| Compound | Symmetry | Case | Functional | Compression modulus [GPa] | experiment |
|---|---|---|---|---|---|
| rhombohedral LaLuSe$_2$ | R$\bar{3}$m | - | r²SCAN | 79 | - |
| cubic CsMnF3 | Pm-3m | - | r²SCAN | 69 | - |
| tetragonal GdBe$_2$Si$_2$ | I4/mmm | - | r²SCAN | 100 | - |
| antiperovskite Lu$_3$AlC | Pm$\bar{3}$m | - | r²SCAN | 94 | - |
| Li3AlN2 | I-42d | - | PBE | 103 | - |
| CsAuBr2 | I4/mcm | - | r²SCAN+rVV10 | 13 | - |
| trigonal YAlWO$_6$ | P312 | - | r²SCAN | 171 | - |
| hexagonal Zr$_3$Ni$_2$PtAl$_3$ | P$\bar{6}$2m | - | r²SCAN | 151 | - |
| rhombohedral ScZr$_2$CS$_2$ | R$\bar{3}$m | - | r²SCAN | 146 | - |
| Rb2HgGeTe4 | I-42m | - | r²SCAN+rVV10 | 21 | - |
| orthorhombic YNiAl$_2$ | Cmcm | - | r²SCAN | 97 | - |
| orthorhombic EuPdPt | Cmcm | - | r²SCAN | 122 | - |
| VCoNi2 | I4/mmm | no spin | r²SCAN | 250 | - |
| NiBeAl | Pnma | - | r²SCAN | 155 | - |
| cubic TiRuOsGe | F$\bar{4}$3m | - | r²SCAN | 264 | - |
| antifluorite Na$_2$Te | - | - | r²SCAN | 21 | - |
| Zr2Cd | I4/mmm | - | r²SCAN | 85 | - |
| monoclinic La$_2$Lu$_2$IrAu$_3$ | Pm | - | r²SCAN | 87 | - |
| trigonal Tl$_2$SnSe$_2$ | P$\bar{3}$m1 | - | r²SCAN+rVV10 | 28 | - |
| rhombohedral Th$_2$SbTe | R$\bar{3}$m | - | r²SCAN | 83 | - |
| rhombohedral Cr$_2$VN$_3$ | R$\bar{3}$m | - | PBE | 339 | - |
| orthorhombic MgAl$_2$O$_4$ | Pmma | - | r²SCAN | 189 | MgAl2O4 (normal spinel, Fd-3m): bulk modulus = 191 GPa (powder) |
| Li2Ni3CuSi2 | P-4m2 | - | r²SCAN | 152 | - |
| orthorhombic LiEuAs | Pnma | - | r²SCAN+rVV10 | 46 | - |